In experiments on unstrained CuCNS (beta, hexagonal (rhombohedral), R3m), the band gap is 3.6 eV (powder, UV-visible absorption). Within PBEsol, 3R-CuCNS (biaxially strained by -3% in the (10-10) plane, cell otherwise fixed) is found to have a theoretical band gap of 2.0 eV.
Within PBEsol+DMFT, tetragonal Al8Fe4La [I4/mmm, no. 139] (-0.75% equibiaxial strain in (001)) is found to have a theoretical band gap of 0.0 eV.
rhombohedral CdPb3S2Se2 [R3m, no. 160] (-2.25% equibiaxial strain in (11-20)) was studied in HSE06, where its theoretical band gap equals 1.0 eV.
Within HSE06, rhombohedral TlIF6 [R-3m, no. 166] (cell parameters taken from CsIF6) is found to have a theoretical band gap of 4.9 eV.
trigonal ZnSb4Te7 [P-3m1, no. 164] was studied in HSE06, where its theoretical band gap equals 0.2 eV.
TiMo2Se2Te4 [P-6m2] was studied in rev-vdW-DF2, where its theoretical band gap equals 0.0 eV.
MnGe2SeTe2 [Immm] was studied in PBEsol+DMFT (remark: not the ground state), where its theoretical band gap equals 0.6 eV.
tetragonal MoCo4Ta5 [P4/mmm, no. 123] was studied in rev-vdW-DF2, where its theoretical band gap equals 0.0 eV.